DFT results

[r²SCAN+rVV10] HgZnTe2 [Ibam]: r2SCAN Boltzmann-transport lattice thermal conductivity κl along the best-conducting direction at 300 K = 1.63 W m⁻¹ K⁻¹
[r²SCANh] CuAuSc2S4 [Pmc21, no. 26]: V/N = 20 Å3/atom
[DFT-r2SCAN] Sn4WO11 [P-1, no. 2]: κph,a (300 K, r2SCAN BTE) = 8.88 W m⁻¹ K⁻¹, lattice thermal cond. κ_latt ∥ b (T = 300 K, r2SCAN, Boltzmann eq.) = 13.12 W m⁻¹ K⁻¹, lattice thermal conductivity along the c axis at 300 K (BTE, r2SCAN) = 15.29 W m⁻¹ K⁻¹, mean free path above which phonons carry half of the heat at 300 K (Boltzmann transport, r²SCAN) = 90.4 nm, isotropic average of the lattice thermal conductivity tensor at 300 K without isotopic disorder (phonon Boltzmann equation, r2SCAN meta-GGA) = 12.60 W m⁻¹ K⁻¹, four-phonon contribution to the total scattering rate of heat-carrying phonons at 300 K (BTE, r2SCAN) = 3.0 %
[DFT-r2SCAN] BaLaNb2O3N3(010) slab [Pc, no. 7]: surface formation energy = 1.3 J/m²
[r²SCAN+rVV10] TcGa2Sn [P-421m]: theoretical band-gap energy = 0.1 eV
[AMSET without the carriers' screening of phonons (r²SCAN's bands fitted to HSE06's, with spin-orbit coupling)] BaCu2O4 [Cmmm, no. 65], temperature: 900, bands: hse06, carriers: electrons, doping: 19: AMSET-predicted Seebeck coefficient α at 900 K for 10¹⁹ cm⁻³ electron doping = -523 μV/K, maximum n-type power factor at 900 K (AMSET) = 4.7 μW/(cm K²), maximum n-type power factor along the best axis at 900 K (AMSET) = 9.9 μW/(cm K²), n-type power factor anisotropy at 900 K (AMSET, best-axis peak over worst-axis value at the same doping) = 63.4, maximum figure of merit zT under electron doping at 900 K using an assumed lattice thermal conductivity = 0.36
[r²SCAN+rVV10] Cs2(NO3)Cl [Pnma, no. 62]: V/N = 24 Å3/atom
[DFT-r2SCAN] NaAlTe2 [I4/mcm]: net magnetization = 0.0 Bohr magnetons per atom
[r²SCAN+U] Cs4FeRuO6 [P2/c, no. 13]: shear modulus G = 19 GPa, E = 50 GPa
[strained cells' stresses (r²SCAN)] WMoTe4 [Cm, no. 8], temperature: 600, bands: hse06, carriers: holes, doping: 19: P-wave modulus M as provided to AMSET = 52 GPa
[r²SCAN0] Lu2ZrO5 [Cmc21, no. 36]: theoretical minimum vertical gap between the valence and conduction bands = 7.04 eV, mass density = 7.30 g/cm³, E_hull (compound itself excluded from the hull) = 38 meV per atom
[DD-RSH-CAM with spin-orbit coupling] tetragonal perovskite RbTaO3: theoretical smallest vertical gap relative to the band gap Eg, both from DD-RSH-CAM = 0.65 eV
[phonons alone in r²SCAN, at 300 K] Li3Rh4As [R-3m, no. 166]: electron λ_mfp (300 K, r2SCAN) = 6.7 nm
[linear response in r²SCAN] LiAl7 [Fm-3m, no. 225], spin-orbit: if heavy: electron-phonon coupling constant λ = 0.40
[DFT-r2SCAN] triclinic WO3(001) slab: IP = 8.1 eV
[r²SCAN+rVV10] Ru [Im-3m], no spin: mass density = 12.14 g/cm³, cohesive energy = 6.00 eV atom⁻¹, DOS at the Fermi level = 1.811 per eV per atom; vs measured: Ru (P63/mmc): density 12.2 g/cm³ (at STP); Ru (hcp, P63/mmc): cohesive energy 6.615 eV per atom (0 K)
[r²SCAN+rVV10] LiW2O4IBr4 [P-1, no. 2]: formation energy = -1.5 eV atom⁻¹
[DFT-r2SCAN] CaZr4P5 [R-3m]: hyperbolic window width ΔE = 0.31 eV, chroma C* = 7, CIELAB lightness = 66, red–green coordinate a* = 1, CIELAB yellow-blue coordinate b* = -7, minimum principal-axis plasma energy ħω_p,min = 1.73 eV
[DFT-PBEsol] B2 NiAl [Pm-3m, no. 221]: fully quasi-harmonic average linear thermal expansivity at 300 K using the PBEsol functional = 12.8 ppm/K, proportion of the positive thermal expansion contribution cancelled by negative-Grüneisen phonons at 300 K in PBEsol = 0.00 %; vs measured: linear thermal expansion coefficient 15.3 10⁻⁶/K (mean up to 1000 C)
[DFT-PBEsol] Sc2Hg2O [Fd-3m, no. 227]: theoretical band-gap energy = 0.0 eV
[optB86b-vdW] Ge3SiS8 [C2, no. 5]: V/N = 24 Å3/atom
[DFT-r2SCAN] orthorhombic AgNbO3 [Pbcm, no. 57]: shear modulus G = 49 GPa, E = 133 GPa
[r²SCAN+U] Cs2CuVO4 [C2/m]: V/N = 23 Å3/atom
[Boltzmann equation in PET-OMat, on a structure that the potential relaxed and DFT didn't] CsPuO4 [P21/c, no. 14], temperature: 300 (remark: without scattering by spins): Tr(κL)/3 at 300 K (BTE, ML interatomic potential) = 1.08 W m⁻¹ K⁻¹, MLIP-BTE lattice thermal conductivity κL in the best-conducting direction at 300 K = 1.50 W m⁻¹ K⁻¹, lowest principal lattice thermal conductivity (LTC) at 300 K from a phonon BTE calculation with a machine learning potential (MLP) = 0.34 W m⁻¹ K⁻¹, lattice thermal conductivity anisotropy ratio κ_max/κ_min at 300 K (BTE, machine-learned potential) = 4.42, mean lattice contribution to the thermal conductivity at 300 K with all elements monoisotopic (Boltzmann equation, machine-learnt potential) = 1.08 W m⁻¹ K⁻¹, a-axis lattice thermal conductivity at 300 K (BTE, machine-learned potential) = 0.34 W m⁻¹ K⁻¹
[DFT-HSE06] Lu2ScAlO6 [P21/c, no. 14]: theoretical band-gap energy = 6.5 eV
[DFT-r2SCAN] ThNb3O6(11-22) slab [P6322, no. 182]: electron work function = 3.2 eV
[DFT-r2SCAN] TaNb4C4N [C2/m, no. 12]: shear modulus G = 199 GPa, E = 493 GPa
[r²SCAN+rVV10] PbSn2TeSe2 [Pnma, no. 62]: shear modulus G = 16 GPa, E = 40 GPa
[a learned potential, harmonic, on a structure that the potential relaxed and DFT didn't] KNa2AlF6 [R3]: lowest Γ-point optical phonon frequency from a machine-learned potential (negative if imaginary) = 59 cm-1, ω_max(Γ) (MLIP, no LO-TO splitting) = 600 cm-1, lowest vibrational wavenumber among modes that double the unit cell (machine-learned force field, negative when imaginary) = 50 cm-1, imaginary soft-mode frequency from an ML potential (most negative value, 0 if none) = 0 cm-1, highest phonon wavenumber calculated with a machine-learning force field = 681 cm-1, MLIP-predicted mean phonon wavenumber = 280 cm-1
[DFT-r2SCAN] Ru3Ge4Sb3(211) slab [Im-3m, no. 229]: surface formation energy = 0.9 J/m²
[DFT-r2SCAN] Nb2CuZn3Ga2 [Fmmm, no. 69]: net magnetization = 0.0 Bohr magnetons per atom
[the Boltzmann equation for a metal (on r²SCAN's electron-phonon coupling, with PBEsol's spin-orbit correction)] mitrofanovite Pt3Te4 [R-3m]: electronic mean free path ℓ at T = 300 K from r²SCAN, with any spin–orbit coupling correction included = 10.1 nm, intrinsic (phonon-limited) resistivity ρ at 300 K = 23.34 μΩ-cm, 300 K resistivity of 8-nm-wide square nanowires from r2SCAN, corrected for spin-orbit interaction where applicable = 35.6 μΩ-cm, Drude relaxation time at 300 K (r2SCAN, with any spin-orbit correction) = 14.8 fs, resistivity along the most resistive direction divided by that along the least resistive (r²SCAN, any spin-orbit correction included) = 3.73, r2SCAN electron-phonon resistivity at 300 K in the lowest-resistivity direction, including any SOC correction = 17.64 μΩ-cm; vs measured: resistivity 26 μΩ cm (trigonal layered mitrofanovite, single crystal, in the basal plane, 295 K, four-point probe)